r2SCAN+rVV10 gives Ge₄S₉ (Pca2₁) a volumetric mass density of 2.87 g cm⁻³, an energy above the convex hull of competing phases of 12 meV per atom and a cohesive energy of 3.74 eV per atom.
r2SCAN meta-GGA predicts that CoNbO₄ (C2/m) has a calculated VBM–CBM gap of 1.16 eV.
r2SCAN+rVV10 predicts that the (10-11) surface of NiAs-type ScTe (P63/mmc) has a surface energy γ of 0.97 J m⁻².
HSE06 hybrid DFT predicts that Cu₂CdSnTe₂S₂ (Fmm2) has a calculated VBM–CBM gap of 0.54 eV.
RPBE gives Sc₂CoSn₆(010) surface (Cmmm) a H adsorption energy (RPBE) of 0.24 eV.
r2SCAN, under hydrostatic pressure gives HfSbH (P-6m2) a bulk modulus K under hydrostatic loading of 117 GPa.
r2SCAN meta-GGA gives SrAgGe₂ (Pnma) a volume of 23.1 Å³/atom.
the study of a defect (r2SCAN, against HSE06's band edges) gives a Sn dopant on a Ga site (Sn_Ga) in CuBe₂GaS₄ (I-42m) an energy of formation of the defect with the Fermi energy at the gap centre, in the growth limit that favours it of 1.35 eV.
r2SCAN meta-GGA gives tricopper arsenide (Cu₃As) (Pmmn) a volume of 12.8 Å³/atom. Experiment gives Cu3As (P-3c1) a volume of 13.48 Å³/atom (diffraction).
r2SCAN+rVV10 predicts that CrTiTe₅ (P2₁/m) has a sliding barrier ΔE_slide of 6.36 meV/Å^2 and a sliding barrier ΔE_slide (larger value if there are two inequivalent gaps) of 6.36 meV/Å^2.
r2SCAN meta-GGA predicts that Mg₃MnNi₈(0001) surface (R3m) has a surface energy γ of 1.85 J m⁻².
r2SCAN meta-GGA gives sodium bismuth sulfide (NaBiS₂) (R-3m) a magnetization M of 0.00 μB/atom.
DFT-LDA gives SrIr2Ge2 (I4/mmm) a bulk modulus B of 122 GPa.
r2SCAN meta-GGA gives the (112) surface of Mn3Fe3Ga2 (P-4m2) a surface energy γ of 1.66 J m⁻².
r2SCAN with the RPA's correction predicts that a neutral vacancy on the Ni sublattice (V_Ni) in L10 NiPt has a Ni vacancy formation energy with RPA correction of 1.27 eV.
r2SCAN, quasi-harmonic to first order predicts that MgRuP (Pnma) has a direction-averaged linear expansion coefficient α_L(300 K) computed with the r2SCAN functional of 9.8 ppm/°C, a linear thermal expansivity α averaged from 300 K to 1000 K using the r2SCAN meta-GGA of 10.7 ppm/°C, an average Grüneisen parameter at 300 K (r2SCAN) of 1.78 and an isochoric temperature derivative of pressure at 300 K from r2SCAN of 4.52 MPa/K.
r2SCAN meta-GGA predicts that K₂CrO₃ (Cmc2₁) (remark: the magnetic order is undecided) has a maximum local moment m_max of 1.49 μB, a J_s of 0.21 T and a FM stabilisation energy against the most favourable competing order of 0.0 meV per magnetic atom.
r2SCAN meta-GGA predicts that GdIn3 (Pm-3m) has a modulus of elasticity in shear of 31 GPa and a Young modulus of 80 GPa.
r2SCAN meta-GGA gives SrNi₂Al₉(30-31) surface (P6/mmm) (nonmagnetic calculation) a surface energy γ of 1.09 J m⁻².
RPA, on RPBE's structures gives Tm₂PdGe(011) surface (P2₁/m) a RPA adsorption energy of CO of -1.24 eV.
r2SCAN meta-GGA gives diuranium pentoxide (U₂O₅) (Pbam) a formation energy of a surface O vacancy of 3.99 eV.
HISS predicts that Ga₂SiTe (I-42d) has a calculated bandgap energy E_g from HISS of 1.64 eV and a calculated E_g^dir − E_g (HISS) of 0.12 eV.
r2SCAN meta-GGA gives the (10-12) surface of SrYIn (P63/mmc) a r2SCAN energy change on adsorption of N₂ without dissociation of -2.62 eV.
r2SCAN+rVV10 gives a neutral vacancy on the S sublattice (V_S) in K₂Sb₄S₇ (C2/c) (S-rich chemical potentials) a defect formation energy of 1.54 eV.